| formula | symmetry | system | method | remark | result | measured |
|---|---|---|---|---|---|---|
| In2AlGaP3As | Amm2 | - | PBEsol | - | E_f -0.30 eV/atom | - |
| hexagonal Co2Ge | P6_3/mmc | at 20 GPa | rev-vdW-DF2 | - | electronic density of states near the Fermi level (within about 0.2 eV) 0.949 states/eV per atom | - |
| zirconium tin oxide ZrSn3O8 | P2 | - | rigid-ion Morse (force field) | - | volume per atom 12.0 Å³/atom | - |
| NaYAsBr | R3m | at 8 GPa | LDA | - | volume per atom 21.5 Å³/atom | - |
| rhombohedral BiAlO3 | - | +1.2% uniaxial strain along [0001] | PW91 | - | electron band mass 0.41 m_0 | - |
| SnPSe3 | P2_1/c | -2% uniaxial strain along [100] | HSEsol | - | calculated energy gap 1.89 eV | unstrained SnPSe3 (P21/c): band gap 1.73 eV (single crystal) |
| KH2N | P42/ncm | - | PBE+D3(BJ) | doubtful | hole effective mass (harmonic mean over directions) 4.617 m_0 | - |
| yttrium tantalum oxide YTaO4 | P-4m2 | at 6 GPa | AM05 | - | calculated minimum vertical band gap 2.758 eV | YTaO4 (C2/c) at ambient pressure: optical gap 5.0 eV (single crystal, absorption edge from Tauc plots of polarized transmittance) |
| CoIr2RuSi4 | Pm | at 6 GPa | LDA | - | electronic density of states near the Fermi level (within about 0.2 eV) 0.380 states/eV per atom; largest on-site spin moment 0.001 μ_B | - |
| cesium rubidium manganese hydride CsRbMnH6 | F-43m | - | PET-OMat-S+D3(BJ) (machine-learned potential) | - | volume per atom 18.3 Å³/atom | - |
| Ti2HfCN2 | Imm2 | +0.5% uniaxial strain along [100] | LDA (VWN) | - | calculated energy gap 0.00 eV | - |
| GaAlAsSb | R3m | +3% biaxial strain in the (0001) plane, other dimensions held | PBEsol | - | calculated energy gap 0.20 eV | - |
| Si3N2O3 | Cmc2_1 | on the lattice of Ge3N2O3 | LDA | - | calculated minimum vertical band gap 2.941 eV | - |
| Ni4GeSi3 | R3 | -1% biaxial strain in the (0001) plane | PBE | - | electronic density of states near the Fermi level (within about 0.2 eV) 0.342 states/eV per atom | - |
| GaAsP2 | - | two-dimensional structure, +0.75% uniaxial strain along a shortest lattice vector | WC | doubtful | electron affinity χ 5.32 eV | - |
| magnesium tin nitride MgSnN2 | P3m1 | -3% biaxial strain in the (0001) plane | PBE | - | volume per atom 13.8 Å³/atom | - |